First-principles data

When the (010) surface of KNO3 phase IV (Pnma) (7.9 Å film) is calculated with LDA, the ionisation energy is 6.38 eV.
We ran r2SCAN on a S-for-C substitution (SC) (site 3 of 3) in Hf3Nb2C5 (C2/m) (site fraction 1/15) and found that its length of lattice vector a is 5.658 angstrom, its cell length b is 3.266 angstrom, its c-axis length is 13.46 angstrom, its mean distance between the dopant and its 6 nearest neighbours is 2.512 angstrom and its lattice volume change on a per-atom basis is 3.082 %.
We ran PBE on a (001)-oriented slab of W2Mo5 (~10 Å thick ({411} of the parent cubic lattice), outermost Mo replaced by Ru) and found that its avg. NN distance rNN is 2.625 angstrom, its height difference Δz between the highest and lowest atoms is 9.083 angstrom and its substituent–host NN distance in the slab is 2.551 angstrom.
When Bi substituting for S in wurtzite CdS (P63mc) (1 in 18) is calculated with r²SCAN+rVV10, the net spin magnetization integrated over the cell is 1 μB and the maximum local spin moment is 0.208 μB.
We ran r2SCAN on an As-for-Se substitution (AsSe) (site 2 of 4) in WSSe (P3m1) (8.33% As-doped) and found that its theoretical largest Eg near the Fermi energy is 0.431 eV and its theoretical E_gap (HOMO-LUMO) is 0.000 eV. Measurements on WSSe (P3m1) find an optical gap of 1.84 eV (film, 1 layer, photoluminescence band centre).
We ran PBE on a neutral Si vacancy in W2SiGe (Pmm2) (32-atom cell) and found that its mean outward displacement of first-shell atoms from the defect site is -0.034 angstrom and its maximum change in position of a host atom is 0.174 angstrom.
When HfCoNiSi2 (C2/m) is calculated with PBEsol, the ΔEf is -0.80 eV atom⁻¹.
We ran PBEsol on a Cl-for-O substitution (ClO) (next to 1 Si and 2 Ti) in TiSiO4 (Cmmm) (site fraction 1/16) and found that its theoretical largest Eg near the Fermi energy is 1.060 eV and its theoretical E_gap (HOMO-LUMO) is 0.000 eV.
When a Ti-for-In substitution (TiIn) (4-fold site) in In2CS (R3m) (site fraction 1/14) is calculated with PBE (remark: doubtful), the net spin magnetization integrated over the cell is 0.926 μB.
We ran rev-vdW-DF2 on a freestanding sheet of ordered GeS0.5Se0.5 (P21/m) (2 layers thick) and found that its avg. NN distance rNN is 2.481 angstrom, its height difference Δz between the highest and lowest atoms is 7.814 angstrom and its mean interlayer distance is 5.258 angstrom.
We ran BLYP on a (11-20) slab of AuAg3 (R-3m) (7.2 Å thick) (remark: doubtful) and found that its density of states within about 0.2 eV of the Fermi energy is 0.280 states/eV per atom.
We ran SevenNet-l3i5 (machine-learned potential) on Ge3As4 (P31c) and found that its ΔEf is 0.08 eV atom⁻¹.
We ran r2SCAN on a freestanding sheet of ordered In0.5Ga0.5Se (P3m1) (3 layers thick) (remark: doubtful) and found that its conduction band minimum below the vacuum level is 4.34 eV.
When a (100) slab of HfSiO4 (Pmn21) (8.9 Å thick) is calculated with r2SCAN, the conduction band minimum below the vacuum level is 2.24 eV.
We ran optB86b-vdW on the (010) surface of Pb3Sn2S5 (C2/m) (11.7 Å film) (remark: doubtful: it includes the strain energy of another functional's geometry) and found that its surface formation energy is 0.34 J/m².
When the neutral S vacancy (VS) (next to 1 Ge) in Ag2GeS3 (Cm) (36-site supercell, all Δμ = 0 relative to the elemental phases) is calculated with PBEsol, the E_form is 1.18 eV.